Task: estimate the PBE result for YSeH (P-6m2) (+1.5% biaxial strain in the (0001) plane).
Answer: me* 0.28 mₑ

Task: estimate the PET-OMAD-S (machine-learned potential) result for Hf2TiNbN4 (Pmn2_1) (+2% biaxial strain in the (001) plane).
Answer: E_strain 13.39 meV/atom and average of the two in-plane principal stresses (tension taken as positive) 9.791 GPa

In the lab, Mo2C (Pbcn) shows a formation enthalpy of -52.3 kJ/mol (orthorhombic, 298 K).
Q: What does LAK give for Mo2C (Pbcn) (remark: doubtful: it includes the strain energy of another functional's geometry)?
A: The formation energy from the elements is -0.1 eV atom⁻¹.

In experiments on Hf3N4 (cubic (c-Hf3N4), I-43d), the band gap is 1.8 eV.
Task: estimate the HSE06@PBE result for spinel Hf3N4.
Answer: calculated minimum direct band gap 2.223 eV

Q: What does PBEsol give for Mg2AsO5 (Pnnm) (-2% uniaxial strain along [010])?
A: The maximum distance from As to its first-shell neighbors is 1.712 Å and the mean strain normal to the load axis is 0.513 %.

Q: What does PET-OMAD-S (machine-learned potential) give for W3GeSi5 (Cm) (+3.6% biaxial strain in the (001) plane)?
A: The atomic volume is 14 Å³/atom.

Experiment gives unstrained Sr2MgWO6 (I4/m) a highest zone-centre phonon of 857 cm⁻¹ (powder, Raman).
Q: What does PET-OMat-S (machine-learned potential) give for double perovskite Sr2MgWO6 (I4/m) (+2% biaxial strain in the (001) plane) (remark: without LO-TO splitting)?
A: The top zone-centre optical mode is 802 1/cm.

Q: What does LDA give for Cd2Mg3S3Se2 (R3m)?
A: The formation energy from the elements is -1.0 eV atom⁻¹.

Task: estimate the GFN1-xTB (tight binding) result for ZrS2 (P-3m1) (at 3 GPa) (remark: doubtful: it relaxed to a cell whose proportions differ from the given one's by over 8%).
Answer: Voigt–Reuss–Hill shear modulus 21.74 GPa, VRH Young's modulus 58.12 GPa, second-order elastic constant C11 108.0 GPa, second-order elastic constant C12 36.68 GPa and second-order elastic constant C13 41.14 GPa

Task: estimate the PBE result for Ga3V3N8 (P-6).
Answer: atomic volume 13 Å³/atom

Task: estimate the PBEsol result for Ru2CoCu (Pmm2).
Answer: density of states N(E) averaged over approximately EF ± 0.2 eV 1.197 states/eV per atom, average band velocity magnitude at EF 2.509 10⁵ m/s, spin polarization around the Fermi energy -22.87 %, largest single-site spin moment (m_max) 1.295 μ_B, polarization-averaged intraband plasma energy 4.731 eV and orientation-averaged ρλ product 7.726 10⁻¹⁶ Ω m²

Q: What does PBE give for Gd2ScAlO6 (P4/mmm)?
A: The crystal density is 6.787 g/cm^3, the nearest-neighbor distance averaged over all atoms is 2.058 Å, the unit cell dimension a is 3.916 Å, the cell parameter along the c axis is 7.698 Å and the average Gd-site bond length (12 nearest neighbors) is 2.754 Å.